Simulation summary

Crystal  Space group  Functional  Result  expt.
cubic BaZrO3  Pm-3m  HSEsol  V/N 14 A^3/atom  volume = 14.73 Å³/atom (diffraction)
orthorhombic Pt2PdMnO6(021)  Cmmm  r²SCAN+U  IP 5.8 eV  -
tetragonal ZrOS  P4/nmm  DFT-HSE06  theoretical smallest valence-to-conduction band separation at the same k-point 1.60 eV; D_calc 5.68 g/cc; energy above the convex hull of competing phases 27 meV per atom  ZrOS (phase not stated): density = 4.87 g/cm³
IrPO4  Imma  DFT-HSE06  theoretical band gap 3.3 eV  -
trigonal Sn3CuBiSe5  P3m1  DFT-HSE06  total magnetic moment per atom 0.0 Bohr magnetons per atom  -
monoclinic NbTiO3N  P21/c  DFT-r2SCAN  D_calc 5.47 g/cc; energy above the convex hull of competing phases 28 meV per atom; energy of cohesion 6.70 eV per atom  -
monoclinic Sr3Ge2P2  P21/m  r²SCAN+rVV10  D_calc 3.75 g/cc; energy above the convex hull of competing phases 109 meV per atom; energy of cohesion 3.89 eV per atom; Fermi-level density of states 0.20 per eV per atom  -
CsCuGeSe3  P2221  DFT-HSE06  theoretical smallest valence-to-conduction band separation at the same k-point 1.53 eV; D_calc 5.14 g/cc; energy above the convex hull of competing phases 74 meV per atom  -